Simulation summary

Calculations on Ba2Sn (space group Pnma) with MACE-MPA-0 (machine-learned potential) yield an atomic volume of 43.4 Å3/atom.
Calculations on the (010) surface plane of nickel silicide (NiSi) (space group Pmmn, #59) (8.1 Å thick) with r²SCAN+rVV10 (remark: doubtful: it includes the strain energy of another functional's geometry) yield a surface formation energy of 2.03 J/m².
With HSE06@PBE, we obtain for the (001) surface plane of sodium cadmium tin sulfide (Na2CdSnS4) (space group I-42m, #121) (16.4 Å thick) a computed minimum direct band gap of 1.513 eV.
With LDA, we obtain for B2 ScAl (space group Pm-3m) a near-Fermi-level density of states (DOS, window half-width ≈ 0.4 eV) of 0.523 states/eV per atom.
Calculations on KAg3Se2 (space group C2/m) with MACE-MPA-0 (machine-learned potential) yield a ΔHf of -0.43 eV atom⁻¹.
Calculations on Al2GaSb2As (100) (space group Imm2, #44) (10.7 Å thick) with PBE+D3 (remark: doubtful: it includes the strain energy of another functional's geometry) yield a surface formation energy of 0.74 J/m².
With GGA-PBE, we obtain for a neutral zinc antisite on the selenium site in ordered ZnTe0.25Se0.75 (space group P-43m, #215) (supercell size: 32 atoms) a largest displacement of a host atom of 0.602 angstrom.
With GGA-PBEsol, we obtain for the (110) surface of zinc-blende AlP (space group F-43m) (15.5 Å film) an ionization energy of 5.72 eV.
Calculations on Ga2PAs (space group C2) with GGA-PBE yield a cell parameter a of 5.622 angstrom, a b lattice parameter of 16.86 angstrom and a unit cell dimension c of 5.624 angstrom.
With GGA-PBEsol, we obtain for In2AlP2As (space group Cm, #8) a density ρ of 4.462 g/cm3, a mean nearest-neighbour (NN) spacing of 2.456 angstrom, a cell parameter a of 15.19 angstrom, a b lattice parameter of 4.095 angstrom, a unit cell dimension c of 9.790 angstrom and an interaxial angle β in the conventional cell of 105.8 deg.
Experiment gives CrSBr (Pmmn) an optical gap of 1.33 eV (film, 1 layer, 4 K, micro-photoluminescence). With rev-vdW-DF2, we obtain for a 2D slab of CrSBr (space group Pmmn, #59) (thickness of 2 layers) a computed E_gap of 0.34 eV.
With r²SCAN, we obtain for O3-type CrNaS2 (11-20) (7.1 Å thick) a CBM depth below vacuum of 4.05 eV.
With GGA-PBE, we obtain for Sn2Ge3SiN8 (space group Pm) a cell parameter a of 8.214 angstrom, a b lattice parameter of 3.189 angstrom, a unit cell dimension c of 8.269 angstrom, a density ρ of 5.189 g/cm3, a mean nearest-neighbour (NN) spacing of 1.851 angstrom and an interaxial angle β in the conventional cell of 118.4 deg.
With SCAN, we obtain for rubidium potassium tin oxide (RbKSn2O3) (space group R-3m, #166) an atomic volume of 22.1 Å3/atom.
When Cs2PtCl6 (Fm-3m) is measured, the density is 4.197 g/cm³ and a = 10.19 Å (powder). With GGA-PBE, we obtain for Cs2PtCl6 (space group Fm-3m) a density ρ of 3.786 g/cm3, a mean nearest-neighbour (NN) spacing of 2.661 angstrom, a cell parameter a of 10.57 angstrom and a mean bond length at the Cs site for 12-fold coordination of 3.749 angstrom.
Calculations on a neutral hafnium antisite on the zinc site in cubic Laves phase Zn2Hf (24-atom host supercell, Zn-rich regime) with GGA-PBEsol yield a formation energy E_f of 1.39 eV.
With GGA-PBE, we obtain for Li4SrCTe (11-20) (space group R3m, #160) (10.6 Å thick) (remark: doubtful: the cells may differ in a second way, such as a distortion that only some of them made, so their differences needn't come from the stated change) a CBM depth below vacuum of 2.55 eV.
With GGA-PBEsol, we obtain for zinc incorporated on the gallium sublattice (site 1 of 2) in indium gallium phosphide (InGa2P3) (space group P3m1, #156) (1 in every 8 substituted) an energy of substitution of 0.83 eV.
With LDA+U, we obtain for copper tin oxide (CuSnO2) (space group P4mm, #99) (remark: doubtful) a near-Fermi-level density of states (DOS, window half-width ≈ 0.2 eV) of 0.431 states/eV per atom and a mean magnitude of the group velocity on the Fermi surface of 3.306 10⁵ m/s.
Calculations on hafnium tantalum niobium nitride (HfTaNbN3) (space group P2_1/m, #11) with GGA-PBEsol yield a near-Fermi-level density of states (DOS, window half-width ≈ 0.4 eV) of 0.307 states/eV per atom.
With GGA-PBE, we obtain for the (010) surface plane of Pt-Ni-Cd compound Pt2NiCd (space group C2/m, #12) (5.5 Å thick) a surface formation energy of 1.61 J/m².
With GGA-PBE, we obtain for MoWGeSi3 (010) (space group Amm2, #38) (4.6 Å thick) a work function φ of 4.37 eV.
With GGA-PBE, we obtain for ordered Ta0.25Nb0.75O2 (space group Cmmm, #65) a cell parameter a of 6.985 angstrom, a b lattice parameter of 7.004 angstrom, a unit cell dimension c of 5.859 angstrom, a density ρ of 6.809 g/cm3, a mean nearest-neighbour (NN) spacing of 2.024 angstrom and a smallest interatomic separation of 1.998 angstrom.
Calculations on TiHfGe2Si2 (110) (space group F222, #22) (8.6 Å thick) with GGA-PBEsol yield a mean nearest-neighbour (NN) spacing of 2.571 angstrom, a film thickness (nucleus to nucleus) of 7.590 angstrom and a smallest interatomic separation of 2.533 angstrom.
With HSE06@PBE, we obtain for the (100) surface plane of barium cadmium arsenide (Ba2CdAs2) (space group Cmc2_1, #36) (6.8 Å thick) a computed E_gap of 1.26 eV.
Calculations on SnSiGe2 (space group R3m) with rev-vdW-DF2 yield a near-Fermi-level density of states (DOS, window half-width ≈ 0.4 eV) of 0.084 states/eV per atom.
Calculations on SnSi2Ge3 (010) (space group Imm2, #44) (H-terminated 6.1 Å slab) with HSE06@PBE yield an ionization energy of 4.63 eV.
With r²SCAN+D3(BJ)-ATM, we obtain for a neutral indium antisite on the aluminum site in ordered Al0.25In0.75P (space group P-43m, #215) (32 atoms per supercell, pure elements as reference) a formation energy E_f of 0.70 eV.
Calculations on a (110)-cut slab of cesium tungsten chloride (Cs2WCl6) (thickness ≈ 7 Å, F substituted for the outermost Cl) with HSE yield a computed E_gap of 0.83 eV.
Measurements on LaB2O4Cl (P-1) find a volume of 13.53 Å³/atom (diffraction). With MACE-MPA-0 (machine-learned potential), we obtain for LaB2O4Cl (space group P-1, #2) an atomic volume of 14.0 Å3/atom.
When Ti (phase not stated) is measured, the mean surface energy is 1.7 J/m² (high temperature, printed temperature unit doubtful). Calculations on fcc Ti (001) (6.2 Å thick) with GGA-PBE yield a surface formation energy of 1.63 J/m².
Calculations on B1 YN (110) (10.3 Å thick) with r²SCAN yield an ionization energy of 2.94 eV.